As measured, unstrained KSnAs (P63mc) has a volume of 31.13 Å³/atom (diffraction). With r2SCAN, we obtain for KSnAs (space group P63mc) (-2% biaxial strain in the (10-10) plane) a V/N of 31 A^3/atom.
Calculations on CuAl5Se8 (space group F-43m) with M06-SX yield a calculated minimum direct energy gap of 2.061 eV.
With HSE06, we obtain for Sr2CdSeO6 (space group Fm-3m) (in the Ba2CdSeO6 lattice) a calculated minimum direct energy gap of 1.726 eV, a G_VRH of 39.57 GPa, a VRH Young's modulus of 104.7 GPa, a stiffness matrix element C11 of 178.0 GPa, a stiffness matrix element C12 of 58.89 GPa and a stiffness matrix element C44 of 29.93 GPa.
With r²SCAN+rVV10, we obtain for SnSi3O6 (space group R3) a ΔHf of -1.9 eV/atom.
Measurements on InN (wurtzite, P63mc) at ambient pressure find a band gap of 0.7 eV (298 K, approximate). Calculations on rock-salt indium nitride (pressure: 1 GPa) with rSCAN yield a calculated bandgap energy of 0.5 eV.
Calculations on Mg2GaAl3O8 (space group R3m) (+2.4% biaxial strain in the (10-10) plane, other dimensions held) with evGW0@r²SCAN yield a calculated bandgap energy of 6.2 eV.
Calculations on W2N3I3 (space group Pm) with r²SCAN+rVV10 (remark: doubtful) yield a mean density of states in a window of roughly ±0.2 eV centred on EF of 0.316 states/eV per atom.
With PBEsol, we obtain for Ag2CdZn3Ga2S8 (space group P1) a hole effective mass (harmonic mean over directions) of 0.435 m_0.
With PET-OMat-S (machine-learned potential), we obtain for Mo7RhNi2 (space group P3m1) a V/N of 15 A^3/atom.
With PBEsol, we obtain for Y3P2 (space group R-3m) (remark: without LO-TO splitting) a highest optical phonon frequency at Γ of 310 cm^-1.
Calculations on Mg3NbN3 (space group Cmcm) with PET-OMat-S (machine-learned potential) yield an incompressibility of 106 GPa.
Calculations on ScTa5 (space group Cm) (at 1 GPa) with PET-OMAD-S (machine-learned potential) yield a V/N of 18 A^3/atom.
Calculations on ScCu2Zn (space group Fm-3m) with AM05 yield a mean density of states in a window of roughly ±0.4 eV centred on EF of 0.547 states/eV per atom.
With sX-LDA, we obtain for C10HgMn2O10 (space group P-1) a calculated minimum direct energy gap of 3.370 eV.
Calculations on Fe2Co3Sn (space group P-3m1) with PBEsol yield a mean density of states in a window of roughly ±0.4 eV centred on EF of 1.085 states/eV per atom, a spin polarization near the Fermi level of -66.75 % and a maximum site-projected spin moment of 2.840 Bohr magnetons.
Calculations on Sc2Zr2Se3S3 (space group Pm) with r2SCAN yield an incompressibility of 48 GPa.
With PBEsol, we obtain for IrCo3 (space group Imm2) (under biaxial strain of +1.6% in the (001) plane, other dimensions fixed) a calculated bandgap energy of 0.0 eV.
Calculations on Ge5SSe2Te2 (space group R-3m) with PBEsol yield a V/N of 23 A^3/atom.
With PBEsol, we obtain for Sn3SeTe2 (space group P-3m1) (P-3m1 order with 33% unlike pairs) a V/N of 29 A^3/atom.
With r²SCAN+rVV10, we obtain for CuP2MoSe6 (space group C2) a conduction-band effective mass of 1.18 m_0.
Calculations on CdSnSeTe (space group I-4m2) (in the SnPbSeTe lattice) with r2SCAN yield a mean density of states in a window of roughly ±0.2 eV centred on EF of 0.188 states/eV per atom.
With rSCAN, we obtain for Ir2RhTe8 (space group P-1) a mean density of states in a window of roughly ±0.4 eV centred on EF of 0.321 states/eV per atom.
Calculations on HfNiSi3 (space group P2/m) (under biaxial strain of +1.6% in the (100) plane, other dimensions fixed) with PBEsol yield a mean density of states in a window of roughly ±0.2 eV centred on EF of 0.199 states/eV per atom, an E_strained − E_unstrained of 9.091 meV per atom and an average in-plane normal stress (+ tensile, − compressive) of 6.045 GPa.
With MACE-MPA-0 (machine-learned potential), we obtain for MgZr3P (space group Pm-3m) a G_VRH of 35.39 GPa, a VRH Young's modulus of 93.47 GPa, a stiffness matrix element C11 of 206.9 GPa, a stiffness matrix element C12 of 26.80 GPa, a stiffness matrix element C44 of 16.68 GPa and a νH of 0.321.